Calculated properties

compound & space group & system & theory & remark & result & measured \\
\hline
KNa$_{4}$CuO$_{2}$Se & P4/mmm & under uniaxial strain of -3% in the [001] direction & DFT (PBEsol) & - & lowest optical phonon at the zone centre (negative if imaginary) 69.56 cm⁻¹; mean electronic relative permittivity 3.643; long-wavelength refractive index (mean over directions) 1.909; birefringence (extraordinary less ordinary index) 0.038 & - \\
GeBi$_{4}$Te$_{7}$ & P$\bar{3}$m1 & uniaxially strained by -2.4% along [11$\bar{2}$0], zero transverse strain & rVV10 & - & lowest optical phonon at the zone centre (negative if imaginary) 11.27 cm⁻¹ & - \\
hexagonal CrSi$_{2}$ & - & external pressure of 5 GPa & r2SCAN meta-GGA & - & lowest optical phonon at the zone centre (negative if imaginary) 213.0 cm⁻¹; mean lattice thermal conductivity at 300 K 31.37 W/(m K); lattice thermal conductivity across the c axis at 300 K 28.37 W/(m K); lattice thermal conductivity along the c axis at 300 K 37.36 W/(m K); mean lattice thermal conductivity at 300 K with a single isotope of each element 33.55 W/(m K) & CrSi2 (P6222) at ambient pressure: thermal conductivity 10.6 W/(m K) (293 K), thermal conductivity 10.5 W/(m K) (single crystal, in the basal plane, 300 K, less the electrons' part), thermal conductivity 14.5 W/(m K) (single crystal, along c, 300 K, less the electrons' part) \\
CsLaTi$_{2}$O$_{6}$ (cesium lanthanum titanium oxide) & C2/m & - & DFT (PBEsol) & - & lowest optical phonon at the zone centre (negative if imaginary) -26.51 cm⁻¹; mean electronic relative permittivity 3.994; long-wavelength refractive index (mean over directions) 1.998 & - \\
NbRhPtZn intermetallic & I$\bar{4}$m2 & - & SevenNet-0 (machine-learned potential) & - & lowest optical phonon at the zone centre (negative if imaginary) 76.57 cm⁻¹ & - \\
V4NiPd & Cmmm & - & r2SCAN meta-GGA & - & lowest optical phonon at the zone centre (negative if imaginary) 98.57 cm⁻¹ & - \\
Cd2Zn3O5 & Cm & -2.4% uniaxial strain along [100] & HSE06 hybrid DFT & - & lowest optical phonon at the zone centre (negative if imaginary) 59.63 cm⁻¹ & - \\
Fr$_{2}$Mn$_{2}$BrCl$_{5}$ & Amm2 & under uniaxial strain of +1.6% in the [100] direction & HSE06 hybrid DFT & not the ground state & lowest optical phonon at the zone centre (negative if imaginary) 16.58 cm⁻¹ & - \\
BaSrAg2P2 & P-3m1 & - & PBEsol+SOC & - & lowest optical phonon at the zone centre (negative if imaginary) 77.38 cm⁻¹ & - \\
Ir$_{5}$Ni intermetallic & P4/mmm & -1% isotropic strain within the (110) plane & SevenNet-0 (machine-learned potential) & - & lowest optical phonon at the zone centre (negative if imaginary) 43.88 cm⁻¹ & - \\
Ba$_{3}$MgO$_{4}$ (barium magnesium oxide) & Cmmm & - & r²SCAN+D3(BJ) & - & lowest optical phonon at the zone centre (negative if imaginary) -200.6 cm⁻¹; mean electronic relative permittivity 3.920; long-wavelength refractive index (mean over directions) 1.980 & - \\
Nb3B4 & Immm & - & DFT (PBEsol) & - & lowest optical phonon at the zone centre (negative if imaginary) 199.6 cm⁻¹ & - \\
TiNiPd$_{2}$ intermetallic & P4/mmm & external pressure of 6 GPa & DFT (PBEsol) & - & lowest optical phonon at the zone centre (negative if imaginary) 142.8 cm⁻¹ & - \\
MnFe intermetallic & Cmmm & - & PET-OMat-S (machine-learned potential) & - & lowest optical phonon at the zone centre (negative if imaginary) 177.0 cm⁻¹ & - \\
Ba$_{2}$Mg$_{3}$Ge (barium magnesium germanide) & R$\bar{3}$m & - & PET-MAD-S 1.6 (machine-learned potential) & - & lowest optical phonon at the zone centre (negative if imaginary) 53.34 cm⁻¹ & - \\
Zr$_{5}$TaAu$_{2}$ intermetallic & P$\bar{4}$m2 & - & PET-OMat-S (machine-learned potential) & - & lowest optical phonon at the zone centre (negative if imaginary) 77.30 cm⁻¹ & - \\